Computed values

DFT (PBEsol) run on Al₃GaN₄ [P3m1] finished: atomic volume = 10.7 A^3/atom
hybrid DFT (HSE06) run on kesterite CdCu₂GeS₄ finished: atomic volume = 20.2 A^3/atom [lab value: CdCu2GeS4 (Pmn21): volume 19.85 Å³/atom (diffraction)]
EAM (force field) run on CuPt₃Ti₄ [Pmmm] finished: Hill shear modulus = 40.20 GPa, Young's modulus (Voigt–Reuss–Hill average) = 110.9 GPa, Voigt-Reuss-Hill Poisson ratio ν_VRH = 0.379, longitudinal sound speed in the polycrystalline material = 4.298 km/s, transverse elastic wave velocity in the polycrystal = 1.899 km/s, Debye temperature from elastic wave velocities = 255.2 K
HSEsol run on CdCaNaP [F4̄3m] finished: atomic volume = 22.6 A^3/atom